La4Mn2P2O5 (space group P-4m2)
functional: r2SCAN
formation energy: -2.7 eV per atom

Ti<sub>2</sub>CrO<sub>6</sub> (space group P4<sub>2</sub>/mnm, #136)
functional: r²SCAN+U
volume: 10 Å³ per atom

potassium tetrafluorocuprate(II) (space group Cmce, #64)
functional: r2SCAN
remark: the magnetic order is undecided
largest atomic moment: 0.76 μB
magnetisation: 0.11 T
lead of parallel spins over the best other order: 0.0 meV per magnetic atom

potassium lanthanum sulfide (space group P3m1, #156)
functional: PBE
formation energy: -1.9 eV per atom

CaNiSb (space group F-43m)
functional: r2SCAN
net magnetic moment: 0.0 μB per atom

SnLa<sub>3</sub>S<sub>3</sub> (space group C2, #5)
functional: HSE06
calculated band gap: 0.4 eV

AgTe (space group Pbca, #61)
functional: PBE
formation energy: 0.0 eV per atom

SmAsS (space group Pnma, #62)
functional: PBE
volume: 22 Å³ per atom
experiment: volume = 21.47 Å³/atom (diffraction)

IrPS (space group P2<sub>1</sub>3, #198)
functional: PBE
calculated band gap: 1.8 eV

Fe<sub>5</sub>NiO<sub>8</sub> (space group Cm, #8)
functional: r²SCAN+U
net magnetic moment: 1.0 μB per atom

Cs3Ca2MgBi3 (space group Cmme)
functional: r²SCAN+rVV10
density: 4.95 g/cm³
energy above competing phases: 5 meV/atom
cohesive energy: 2.63 eV/atom

CrMnGeO<sub>6</sub> (space group P4<sub>2</sub>nm, #102), double counting: following, kelvin: 600
functional: PBEsol+DMFT at 600 K
magnetic ions' share of the states at the poorer edge of that gap: 68 %

ZrScN<sub>2</sub> (space group I4<sub>1</sub>/amd, #141)
functional: r2SCAN
density: 5.83 g/cm³
energy above competing phases: -5 meV/atom
cohesive energy: 6.93 eV/atom
states at Fermi level: 0.24 per eV per atom

LaAg4Sb2 (space group R-3m), no spin
functional: r2SCAN
formation energy: -0.4 eV per atom

WTa<sub>2</sub>B<sub>4</sub> (space group Immm, #71)
functional: PBE
volume: 10 Å³ per atom

Fe<sub>5</sub>U<sub>3</sub>Ge<sub>2</sub> (space group P4/mmm, #123)
functional: r2SCAN
net magnetic moment: 1.5 μB per atom